First-principles data

formula; space group; case; method; remark; magnetic moment [μB per atom]; expt.
FeRuSr2O6; Fm-3m; -; HSE06; -; 0.80; -
ordered VS0.5Se1.5; P3m1; -; r²SCAN; -; 0.31; -
Mn3Zn2O8; C2/m; -; r²SCAN; -; 0.69; -
MnPTe3; C2/m; -3% biaxial strain in the (001) plane; rev-vdW-DF2; -; 0.00; -
iron diboride; P6/mmm; under uniaxial strain of +2.4% in the [0001] direction; r²SCAN; -; 0.65; -
FeCu2SSe2; P3m1; under uniaxial strain of -1% in the [11-20] direction; PBEsol; -; 0.30; -
Pd3Rh3V2; P63/mmc; -; PBE; -; 0.02; -
cubic double perovskite strontium nickel tungstate; -; -; WC+U; -; 0.20; -
MnInO3; P63/mmc; (0001) in-plane biaxial strain of -2.4%; PBEsol; not the ground state; 0.72; -
MnFe2CoPd8; Pmm2; -; PBE; -; 1.23; -
CuVI2F; C2/m; -; r²SCAN; -; 0.00; -
dimanganese antimonide; P4/nmm; FM state; PBE; -; 1.69; Mn2Sb (P4/nmm): saturation moment per atom 0.633 μB
NbVO4; I-4m2; (001) in-plane biaxial strain of -1%; PBEsol; -; 0.30; -
Ga2Pt4MnRe; R-3m; external pressure of 1.5 GPa; r²SCAN; doubtful: the cell may not be fully relaxed; 0.79; -
L10 NiPt; P4/mmm; -; PBE; -; 0.56; Ni0.5Pt0.5 (alloy, Fm-3m): saturation moment per atom 0.22 μB (average moment per atom)
CoCdO2; Pmmm; -; vdW-DF-C09; -; 0.00; -